Calculated properties

HSE06 hybrid DFT gives CuGe2O5 [Pnma] a largest atomic moment of 0.76 μB and a magnetisation of 0.00 T.
r2SCAN meta-GGA gives the (001) surface of Pb2NiTeO6 [C2/m] (remark: perhaps lowered by a distortion) a surface energy of 1.08 J/m².
As measured, Ga2AlN3 (alloy, P63mc) has a band gap of 4.09 eV (film, photoluminescence peak). HSE06 hybrid DFT predicts that Ga$_{2}$AlN$_{3}$ [#156] has a calculated least direct gap of 3.05 eV.
r2SCAN meta-GGA gives VS$_{3}$ [#58] a reflectance at 58.4 nm by TDDFT of 22.2 %, a reflectance at 30.4 nm by TDDFT of 0.19 %, a depth of absorption at 58.4 nm by TDDFT of 10.7 nm and a depth of absorption at 30.4 nm by TDDFT of 79.8 nm.
r2SCAN+U, of the electrons alone, at long wavelengths gives LiCu$_{3}$Ti$_{2}$O$_{6}$ [#193] a birefringence of 0.104 and a refractive index of 2.504.
r2SCAN meta-GGA predicts that MnP-type platinum monogermanide has a width of the hyperbolic range of photon energy of 0.00 eV, a chroma C* of 4, a lightness L* of 76, a redness a* of -1, a yellowness b* of -4 and a least plasma energy over polarisations of 4.27 eV.
r2SCAN meta-GGA gives RbIrTaO$_{6}$ [#91] a shear modulus of 83 GPa and a Young's modulus of 202 GPa.
an independent-particle absorption spectrum (r2SCAN+rVV10, shifted to HSE06's gap) predicts that NbOF [#186] has a calculated height of the onset of absorption above the band gap of 0.00 eV, a birefringence at 589 nm of 2.203 and a refractive index at 589 nm of 3.64.
r2SCAN+rVV10 predicts that AgScS$_{2}$ [#156] (element: Ag) has a lowest frequency by r2SCAN with dispersion forces among the optical phonons at the zone's centre and the waves that double the cell of 15 cm⁻¹.
r2SCAN+U gives SrMgMo$_{3}$O$_{8}$ [#186] a bulk modulus of 97 GPa.
DD-r2SCANH with spin-orbit coupling predicts that marcasite iron ditelluride [#58] has an excess of the least direct gap over the band gap by DD-r2SCANH of 0.47 eV.
Boltzmann equation in PET-MAD, on a structure that the potential relaxed and DFT didn't, with Pt's mass set to 58.9 gives CuPt2RhO6 [C2/m] (temperature: 300, mass of: Pt, mass: 58.9) a mean lattice thermal conductivity at 300 K by the Boltzmann equation in a learned potential, with one element's mass changed of 38.29 W/(m K), a lattice thermal conductivity in its best direction at 300 K by the Boltzmann equation in a learned potential, with one element's mass changed of 51.98 W/(m K), a lattice thermal conductivity in its worst direction at 300 K by the Boltzmann equation in a learned potential, with one element's mass changed of 19.98 W/(m K), a ratio of the best direction's lattice thermal conductivity to the worst's at 300 K by the Boltzmann equation in a learned potential, with one element's mass changed of 2.60, a mean lattice thermal conductivity with one isotope of each element at 300 K by the Boltzmann equation in a learned potential, with one element's mass changed of 39.00 W/(m K) and a mean width of the phonons, as a share of their frequency, at 300 K by the Boltzmann equation in a learned potential, with one element's mass changed of 0.46 %.